DFT results

Q: What does DFT-r2SCAN give for a (100)-oriented C11b AlCr2 surface in No. 139 (7.3 Å film) (remark: doubtful)?
A: The surface energy is 3.0 J/m².

Q: What does DFT-PBE give for a (001) film of Ta3GeSi5 (about 13 Å thick ({0001} on the underlying hexagonal axes), with Ga for the outermost Si)?
A: The density of states within about 0.2 eV of the Fermi level is 0.479 states/eV per atom.

Task: estimate the HSE06@PBE result for TlCsClI in No. 99.
Answer: theoretical band gap 3.3 eV

Q: What does rev-vdW-DF2 give for Bi at the Te position in 1T-platinum ditelluride (1 in 18)?
A: The substitution energy is 0.1 eV.

Task: estimate the DFT-HSE06 result for a (010)-oriented NbTaSc2O8 surface in No. 65 (10.4 Å film).
Answer: theoretical band gap 3.4 eV

In the lab, InTe (Fm-3m) shows a volume of 29.22 Å³/atom (diffraction).
Q: What does DFT-PBEsol give for InTe (indium(II) telluride) in No. 12?
A: The volume is 30 Å³ per atom.

Q: What does revPBE give for the (100) surface of NaCuSe in P4/nmm (4.0 Å film) (remark: doubtful: it includes the strain energy of another functional's geometry)?
A: The surface energy is 0.3 J/m².

Q: What does DFT-PBE give for a (11-20)-oriented NbTaCN surface in No. 156 (9.0 Å film)?
A: The mean distance to the nearest neighbour is 2.146 Å, the distance between the film's outermost nuclei is 7.328 Å and the shortest distance between two atoms is 2.016 Å.

Task: estimate the DFT-PBEsol result for Ge at the Ga position in zincblende gallium mononitride (1 in 16).
Answer: lattice constant a 4.514 Å, mean distance from the doped site to its 4 nearest neighbours 1.901 Å and change in volume per atom 1.021 %

Q: What does DFT-r2SCAN give for a neutral vacancy on the Mo sublattice (next to 2 Mo, 1 S and 5 Te) in a sheet of Mo4SSeTe6 (24-atom cell)?
A: The work function is 4.9 eV.

Q: What does DFT-PBEsol give for a (010)-oriented Ga5InAs6 surface in No. 8 (6.1 Å film)?
A: The electron affinity is 4.9 eV.

Task: estimate the DFT-PBE result for H at the O position in ZnCr2O4 (zinc chromite) in No. 141 (1 in 16).
Answer: lattice constant a 5.935 Å, lattice constant c 8.335 Å, mean distance from the doped site to its 4 nearest neighbours 1.980 Å and change in volume per atom -0.702 %

Q: What does DFT-PBEsol give for Nb3CN2 in No. 12?
A: The density of states within about 0.4 eV of the Fermi level is 0.404 states/eV per atom.

Task: estimate the DFT-PBEsol result for SnSiGe4N8 in No. 12.
Answer: bulk modulus 227 GPa

Q: What does PET-OMAD-S (machine-learned potential) give for L12 AgAu3?
A: The volume is 17 Å³ per atom.

Task: estimate the DFT-PBEsol result for CoFeMg9Ca in No. 187.
Answer: density of states within about 0.4 eV of the Fermi level 0.763 states/eV per atom, spin polarisation near the Fermi level -17.46 % and largest spin moment on one atom 2.441 μB